Calculated properties

Ge3Si5 (space group Cmm2), at 4 GPa
functional: Tersoff (force field)
V/N: 20.1 Å³/atom

CuO₂Sc (space group R3m, no. 160), cell parameters taken from CuGaO₂
functional: GGA-PBEsol
remark: without LO-TO splitting
highest optical phonon frequency at Γ: 606 cm⁻¹

Mo3SnTe8, sheet
functional: LDA
remark: doubtful: it includes the strain energy of another functional's geometry
enthalpy of formation: -0.08 eV/atom

CdF₆Sn (space group R3̄, no. 148), (0001) in-plane biaxial strain of +3%
functional: PET-MAD-S 1.6 (machine-learned potential)
remark: doubtful: it relaxed to a cell whose proportions differ from the given one's by over 8%
elastic strain energy: 1.401 meV atom⁻¹
mean in-plane stress (negative in compression): 0.433 GPa

Cu₂GePbS₄ (space group I4̄, no. 82)
functional: HSE
computed minimum direct band gap: 2.055 eV
measured: Cu2GePbS4 (P31): smallest direct gap 1.78 eV (powder, diffuse reflectance)

S₂W (space group P6₃/mmc, no. 194), (0001) plane strained biaxially by +4.5%, remaining dimensions unchanged
functional: PBE+D3(BJ)
softest optical mode frequency at q = 0 (negative if unstable): 22.36 cm⁻¹
average ε_∞: 12.11
measured: unstrained S2W (3R, R3m): electronic permittivity 6.8 (along c, 77 K, derived from reflectance at 0.83 um, liquid-nitrogen temperature)

ordered In₀.₅Ga₀.₅Se (space group R3m, no. 160)
functional: GGA-PBE
computed minimum direct band gap: 0.343 eV

ordered Na₃OBr₀.₅I₀.₅ (space group P4/mmm, no. 123)
functional: SevenNet-0 (machine-learned potential)
enthalpy of formation: -1.38 eV/atom

BiGe₂SbSe₅ (space group P3m1, no. 156)
functional: GGA-PBE
density of states within about 0.2 eV of the Fermi energy: 0.123 states/eV per atom

PbSe₅Sn₄ (space group I4/mmm, no. 139), [100] axis strained uniaxially by +2.25%
functional: GGA-PBEsol
lattice parameter c: 29.88 Å
density: 6.658 g/cm3
longest Se–X distance (X = first-shell neighbor): 3.047 Å
mean transverse normal strain: -0.816 %

CoF₆Pb₂ (space group Cmce, no. 64)
functional: PBE+U
largest atomic spin magnetic moment: 2.780 μB

Cl₂Mn (space group P3̄m1, no. 164)
functional: rev-vdW-DF2
remark: not the ground state
V/N: 22.3 Å³/atom

ordered GaP₀.₅As₀.₅ (space group P4̄m2, no. 115), (100) in-plane biaxial strain of -0.5%
functional: GGA-PBE
electron band mass: 0.05 m₀

ordered In₀.₅Al₀.₅As₀.₅Sb₀.₅ (space group Pmm2, no. 25), [001] axis strained uniaxially by +3.6%
functional: MACE-MPA-0+D3(BJ) (machine-learned potential)
remark: without LO-TO splitting
highest optical phonon frequency at Γ: 314 cm⁻¹

S₃TaTeW (space group P3m1, no. 156)
functional: PBE+D3(BJ)
enthalpy of formation: -0.82 eV/atom

MnNi₃Pt₃Ru (space group P4mm, no. 99), (001) in-plane biaxial strain of +1%
functional: GGA-PBE
cell length a: 3.874 Å
lattice parameter c: 7.257 Å
density: 13.98 g/cm3
mean nearest-neighbor separation: 2.589 Å
distance from ruthenium to the closest atom in its first coordination shell: 2.592 Å
longest Ru–X distance (X = first-shell neighbor): 2.806 Å

ZrNCl, sheet
functional: GGA-PBEsol
computed minimum direct band gap: 2.075 eV

ordered Hf₀.₅Zr₀.₅NbO₄ (space group Cm, no. 8)
functional: r²SCAN
remark: doubtful: it includes the strain energy of another functional's geometry
enthalpy of formation: -3.22 eV/atom

GaN₆Sc₄Y (space group Cm, no. 8), (100) in-plane biaxial strain of +0.5%
functional: r²SCAN
electron band mass: 0.30 m₀

P₂Se₃ (space group P2₁/c, no. 14)
functional: PBE+D3(BJ)
enthalpy of formation: -0.03 eV/atom

AlN (space group P6̄m2, no. 187)
functional: GGA-PBEsol
V/N: 8.8 Å³/atom
measured: AlN (P63mc): volume 10.43 Å³/atom (diffraction)

ordered Zn₀.₅Cd₀.₂₅Hg₀.₂₅Se (space group P4̄2m, no. 111)
functional: GGA-PBE
V/N: 26.7 Å³/atom

ScGaZnO4 (space group R3m), on the lattice of InGaZnO4
functional: GGA-PBEsol
electron band mass: 0.32 m₀

K4AgAuBi2 (space group C2/m), +1% biaxial strain in the (100) plane
functional: r²SCAN
V/N: 35.8 Å³/atom